Simulation summary

DFT-r2SCAN run on HfSi3C4 [P3m1] finished: computed smallest direct gap = 1.224 eV
DFT-HSE06 run on Zr3SiO8 [Amm2], using the Zr3TiO8 cell parameters finished: computed smallest direct gap = 4.893 eV
PBE0 run on Lu4ScGaAl2O12 [R3], uniaxially strained by +2.4% along [1-100] finished: computed smallest direct gap = 6.308 eV
DFT-r2SCAN run on hafnium(IV) silicate [F-43m], biaxial ε∥ = -2.4%, (001) plane finished: computed smallest direct gap = 5.292 eV
r2SCAN+D3(BJ) run on stannic sulfide [I4/m] finished: computed smallest direct gap = 0.542 eV; vs measured: SnS2 (CdI2 type, P-3m1): smallest direct gap = 2.88 eV (single crystal, forbidden direct transitions, optical absorption)
DFT-r2SCAN run on Sr2ZrTiO6 [P4/mmm], P = 4 GPa finished: computed smallest direct gap = 2.578 eV
PBE+D3(BJ) run on Ga2PAs [Pmn21], -1% biaxial strain in the (001) plane finished: computed smallest direct gap = 1.020 eV; vs measured: GaP0.5As0.5 (alloy, F-43m): smallest direct gap = 2.04 eV (polycrystal, 1e+17 carriers per cm³, 300 K, electroreflectance)
DFT-PBEsol run on K4AgAuBi2 [C2/m], biaxial ε∥ = +0.5%, (100) plane finished: computed smallest direct gap = 1.097 eV
vdW-DF-cx run on Sc2InGaO6 [R3] finished: computed smallest direct gap = 3.040 eV
HSE06@PBE run on WZ gallium monoarsenide finished: computed smallest direct gap = 0.831 eV; vs measured: GaAs (F-43m): band gap = 1.43 eV (bulk)
PBE0 run on ZrSnSe4 [P-3m1], under biaxial strain of +2% in the (0001) plane, other dimensions fixed finished: computed smallest direct gap = 2.469 eV
HSEsol run on Ba2ZrHfO6 [P4/mmm], on the lattice of Pb2ZrHfO6 finished: computed smallest direct gap = 4.985 eV
DFT-PBE run on CsNaF2 [R-3m], biaxial ε∥ = +1%, (0001) plane finished: computed smallest direct gap = 5.398 eV
DFT-HSE06 run on ZrGe2N4 [R3m] finished: computed smallest direct gap = 2.117 eV
GW (G₀W₀@PBE) run on BaCl2 [P-62m] finished: computed smallest direct gap = 6.738 eV
DFT-r2SCAN run on chalcopyrite CuAlSe2 [I-42d] finished: computed smallest direct gap = 1.505 eV; vs measured: band gap = 2.5 eV (optical absorption and thermoreflectance)
DFT-PBE run on gallium sesquitelluride [Cc] finished: computed smallest direct gap = 0.745 eV
GFN1-xTB (tight binding) run on Ge5Si7 [P3m1], biaxial ε∥ = -0.5%, (10-10) plane finished: computed smallest direct gap = 0.754 eV
DFT (LDA) run on BiTaCl8 [P2] finished: computed smallest direct gap = 2.262 eV
HSE06@PBE run on Si2GeO6 [C2], +1% uniaxial strain along [010], other dimensions held finished: computed smallest direct gap = 6.775 eV
PBE0@PBE run on monoclinic gallium sesquioxide, biaxial ε∥ = +1.5%, (001) plane finished: computed smallest direct gap = 4.505 eV; vs measured: unstrained Ga2O3 (β, monoclinic, C2/m): smallest direct gap = 4.76 eV
HSE06@PBE run on Hf2ZrS5Se [P3m1], biaxial ε∥ = -0.75%, (0001) plane finished: computed smallest direct gap = 2.147 eV
HSE06@PBE run on MgZnGe2O6 [R3], P = 6 GPa finished: computed smallest direct gap = 5.356 eV
DFT-PBEsol run on GeSi7 [Pmm2] finished: computed smallest direct gap = 0.542 eV
HSE06@PBE run on SiO2 [C2/m] finished: computed smallest direct gap = 7.863 eV; vs measured: SiO2 (P42/mnm): optical gap = 8.75 eV (single crystal, 290 K, optical absorption threshold)
HSEsol run on TiSnSi2O8 [P3], P = 1.5 GPa finished: computed smallest direct gap = 5.444 eV
PBE0 run on InAlN2 [P3m1] finished: computed smallest direct gap = 2.784 eV; vs measured: Al0.5In0.5N (alloy, wurtzite, P63mc): optical gap = 2.56 eV (film, sputtered on sapphire, degenerate n-type 10^20-10^21 cm-3, Burstein-Moss shifted)
HSE06@PBE run on Li4TeSeO8 [Amm2], biaxial ε∥ = -1.5%, (001) plane finished: computed smallest direct gap = 4.376 eV
GW (G₀W₀@PBE) run on ScInO3 [P63/mmc] finished: computed smallest direct gap = 3.354 eV
WC run on hexagonal yttrium sesquioxide [P-3m1] finished: computed smallest direct gap = 4.552 eV; vs measured: Y2O3 (Ia-3): band gap = 5.6 eV (approximate value)
GW (G₀W₀@PBE) run on InGa2AlO6 [R3] finished: computed smallest direct gap = 4.101 eV
DFT-r2SCAN run on InAlO3 [Cm], -0.75% uniaxial strain along [001] finished: computed smallest direct gap = 2.292 eV